r²SCAN+U gives In7GaV8O28 in C2, monoclinic a volume of 13 Å^3/atom. Experimentally, VO2 (P21/c) has a volume of 9.84 Å³/atom (diffraction). r²SCAN+U gives VO2(M1) in P2_1/c, monoclinic a volume of 10 Å^3/atom. r²SCAN predicts that La3Zr5N8 in R-3m, rhombohedral has a volume of 14 Å^3/atom. r²SCAN+rVV10 gives Nb3MoSe8 in R3m a volume of 22 Å^3/atom.